Simulation summary

crystal  symmetry  system  measured  theory  V/N [A^3/atom]
NiSi2  Fm-3m  -  volume = 13.17 Å³/atom (diffraction)  RPBE  13.7
Sn3GeSi2N8  Pm  (001)-plane biaxial strain: -0.75%  -  SevenNet-0 (machine-learned potential)  13.9
NbGaCd2O6  P4/mmm  -  -  SevenNet-l3i5 (machine-learned potential)  12.5
SnCaO3  R3m  -  SnCaO3 (Pm-3m): volume = 10.97 Å³/atom (diffraction)  GGA-PBEsol  13.3